First-principles data

[AM05] MgS (space group P63mc): volume = 23 Å³ per atom [measured: MgS (Fm-3m): volume = 17.61 Å³/atom (diffraction)]
[GW (G0W0 from PBE)] wurtzite AlP (space group P63mc), +2% biaxial strain in the (0001) plane, other dimensions held: computed smallest direct gap = 2.946 eV [measured: unstrained AlP (zincblende, F-43m): smallest direct gap = 3.63 eV (at zone centre, extrapolated to 0 K)]